Simulation summary

## cubic mercury telluride [F-43m]
rSCAN results
calculated E$_{gap}$: 0.0 eV
observed: band gap 0.0 eV (zincblende, 298 K, zero-gap, direct)

## hexagonal niobium diboride, +1% uniaxial strain along [11-20]
GGA-PBEsol results
calculated E$_{gap}$: 0.0 eV
observed: unstrained NbB2 (AlB2 type, P6/mmm): band gap 0 eV (a metal, no gap)

## rock-salt strontium telluride, at 2 GPa
GGA-PBEsol results
calculated E$_{gap}$: 1.4 eV
observed: SrTe (Fm-3m) at ambient pressure: smallest direct gap 3.6 eV (optical spectroscopy)

## BN [F-43m], at 12 GPa
GGA-PBEsol results
calculated E$_{gap}$: 4.4 eV
observed: BN (zincblende, F-43m) at ambient pressure: band gap 6.4 eV (300 K, indirect)